First-principles data

## Mo$_{5}$Nb (space group No. 65)
DFT (r2SCAN) results
shear modulus: 114 GPa
Young's modulus of elasticity: 298 GPa

## Co2P2O7 (space group P21/c)
r2SCAN+U results
shear modulus: 56 GPa
Young's modulus of elasticity: 144 GPa

## LuMnSn$_{2}$ (space group No. 12)
DFT (r2SCAN) results
shear modulus: 15 GPa
Young's modulus of elasticity: 43 GPa

## LiFe6Ge6 (space group P6/mmm)
DFT (r2SCAN) results
shear modulus: 80 GPa
Young's modulus of elasticity: 199 GPa

## CoMn$_{6}$Ru (space group No. 12)
DFT (r2SCAN) results
shear modulus: 77 GPa
Young's modulus of elasticity: 190 GPa

## VMnFe4Si2 (space group R-3m)
DFT (r2SCAN) results
shear modulus: 140 GPa
Young's modulus of elasticity: 351 GPa

## Heusler Co2MnGa (space group Fm-3m)
DFT (r2SCAN) results
shear modulus: 102 GPa
Young's modulus of elasticity: 261 GPa

## CoMnPrSi$_{2}$ (space group No. 119)
DFT (r2SCAN) results
shear modulus: 84 GPa
Young's modulus of elasticity: 198 GPa

## Fe$_{13}$Ir$_{3}$ (space group No. 123)
DFT (r2SCAN) results
shear modulus: 93 GPa
Young's modulus of elasticity: 242 GPa

## Ca2FeIrO6 (space group P21/c)
r2SCAN+U results
shear modulus: 80 GPa
Young's modulus of elasticity: 208 GPa

## HgSe$_{4}$SnTl$_{2}$ (space group No. 121)
DFT (r2SCAN) results
shear modulus: 12 GPa
Young's modulus of elasticity: 32 GPa

## CsLiCd3O4 (space group Cm)
DFT (r2SCAN) results
shear modulus: 28 GPa
Young's modulus of elasticity: 74 GPa

## α-CdO$_{4}$S (space group No. 31)
DFT (r2SCAN) results
shear modulus: 29 GPa
Young's modulus of elasticity: 77 GPa

## Br$_{3}$KMg (space group No. 62)
DFT (r2SCAN) results
shear modulus: 12 GPa
Young's modulus of elasticity: 30 GPa

## Cd2ZnSe3 (space group Imm2)
r2SCAN+rVV10 results
shear modulus: 18 GPa
Young's modulus of elasticity: 50 GPa

## BaBrNSr (space group No. 166)
r2SCAN+rVV10 results
shear modulus: 26 GPa
Young's modulus of elasticity: 65 GPa

## AgAlFe$_{2}$Te$_{4}$ (space group No. 121)
r2SCAN+rVV10 results
shear modulus: 15 GPa
Young's modulus of elasticity: 41 GPa

## ordered MgSe$_{0.8}$S$_{0.2}$ (space group No. 166)
DFT (r2SCAN) results
shear modulus: 48 GPa
Young's modulus of elasticity: 117 GPa

## Sn2Te3 (space group P-31m)
r2SCAN+rVV10 results
shear modulus: 9 GPa
Young's modulus of elasticity: 24 GPa

## CaMg7Si8O24 (space group P1)
DFT (r2SCAN) results
shear modulus: 70 GPa
Young's modulus of elasticity: 172 GPa

## Ca$_{3}$Mg$_{2}$Ni$_{13}$ (space group No. 166)
DFT (r2SCAN) results
shear modulus: 60 GPa
Young's modulus of elasticity: 154 GPa

## rocksalt SbY (space group No. 225)
DFT-PBEsol results
shear modulus: 38 GPa
Young's modulus of elasticity: 95 GPa

## BaS2 (space group C2/c)
r2SCAN+rVV10 results
shear modulus: 14 GPa
Young's modulus of elasticity: 38 GPa

## orthorhombic MgSiN2 (space group Pna21)
DFT (r2SCAN) results
shear modulus: 114 GPa
Young's modulus of elasticity: 284 GPa
expt.: shear modulus = 113 GPa (powder), Young's modulus = 281 GPa (ceramic)